Simulation summary

DFT-PBEsol run on MgCdZn2Te4 (space group Cm) finished: volume = 30.8 Å3/atom
MACE-MPA-0 (machine-learned potential) run on In4Al2P3Sb3 (space group P3m1), +2.25% uniaxial strain along [0001] finished: volume = 29.4 Å3/atom
MACE-MPA-0 (machine-learned potential) run on Na6SbAsO8 (space group P23) finished: volume = 15.1 Å3/atom
DFT-PBE run on Ga4PAs2Sb (space group Pm) finished: volume = 24.5 Å3/atom
WC run on Li2MnCoP2 (space group P-4m2) finished: volume = 13.3 Å3/atom
DFT-PBE run on Ga2Al2N2AsP (space group P2), +1.5% biaxial strain in the (001) plane finished: volume = 16.3 Å3/atom
DFT-PBEsol run on HfWC (space group P3m1) finished: volume = 13.8 Å3/atom
DFT-PBEsol run on TaSi (space group Cmmm) finished: volume = 15.4 Å3/atom
DFT-PBEsol run on Mn2CoNi (space group Pmmm), -1% biaxial strain in the (001) plane finished: volume = 10.5 Å3/atom
PET-MAD-S 1.6+D3(BJ) (machine-learned potential) run on Ca4ZnO5 (space group I4/mmm), -1.5% uniaxial strain along [001] finished: volume = 12.7 Å3/atom
DFT-PBEsol run on chalcopyrite MgSiN2 (space group I-42d), at 7.5 GPa finished: volume = 10.4 Å3/atom
revPBE run on RbLuAsI (space group R3m), at 4 GPa finished: volume = 32.1 Å3/atom
DFT-PBEsol run on Pt2AgZn (space group Pmmm) finished: volume = 14.9 Å3/atom
PET-MAD-S 1.6 (machine-learned potential) run on SnGeSi4As8 (space group Pm) finished: volume = 25.2 Å3/atom
PET-OMat-S (machine-learned potential) run on MgCdZn2S4 (space group P3m1), P3m1 order with 40% unlike pairs finished: volume = 22.4 Å3/atom
DFT-PBE run on LiCuIn2Se4 (space group I-4), -1.2% biaxial strain in the (001) plane finished: volume = 25.9 Å3/atom
MACE-MPA-0 (machine-learned potential) run on Co (space group Fm-3m) finished: volume = 10.9 Å3/atom [observed: volume = 11.13 Å³/atom (291 K, diffraction)]
DFT-PBEsol run on SnMgO2 (space group P21/m), -1.5% biaxial strain in the (001) plane finished: volume = 15.6 Å3/atom
PET-OMat-S (machine-learned potential) run on WSiO4 (space group I-4m2) finished: volume = 17.6 Å3/atom
EAM (force field) run on CoFe (space group Cmmm), at 2 GPa finished: volume = 11.2 Å3/atom [observed: CoFe (Pm-3m) at ambient pressure: volume = 11.66 Å³/atom (diffraction)]
r²SCAN+rVV10 run on MoCrO5S (space group Pm) finished: volume = 16.7 Å3/atom
DFT-PBE run on HfO2 (space group P42/nmc) finished: volume = 11.1 Å3/atom [observed: HfO2 (P21/c): volume = 11.53 Å³/atom (diffraction)]
DFT-PBE run on hexagonal GaP finished: volume = 20.9 Å3/atom [observed: GaP (F-43m): volume = 20.24 Å³/atom (diffraction)]
DFT-r2SCAN run on wolframite-type ScTaO4, -1.5% uniaxial strain along [001] finished: volume = 11.7 Å3/atom
GFN1-xTB (tight binding) run on PbSi3C2Ge2 (space group Amm2), at 10 GPa finished: volume = 16.4 Å3/atom
DFT-PBE run on TiRuIr2O8 (space group Pmmm), +2% biaxial strain in the (001) plane finished: volume = 11.1 Å3/atom
DFT-r2SCAN run on B3Al4NAs6 (space group R3m) finished: volume = 17.1 Å3/atom
DFT-PBEsol run on ordered Si0.5Ge0.25Sn0.25 (space group P3m1), +2.4% biaxial strain in the (11-20) plane finished: volume = 24.4 Å3/atom
PET-OMat-S (machine-learned potential) run on Fe3Al (space group Fm-3m) finished: volume = 11.7 Å3/atom
DFT-PBEsol run on Li4PbN2 (space group I41/amd) finished: volume = 13.6 Å3/atom
PET-OMat-S (machine-learned potential) run on IrPtGeSi (space group Pm), -0.5% biaxial strain in the (010) plane finished: volume = 15.6 Å3/atom
MACE-MPA-0 (machine-learned potential) run on Pt3Fe (space group P4/mmm), +3.6% biaxial strain in the (001) plane finished: volume = 15.4 Å3/atom [observed: unstrained Pt3Fe (Pm-3m): volume = 14.42 Å³/atom (diffraction)]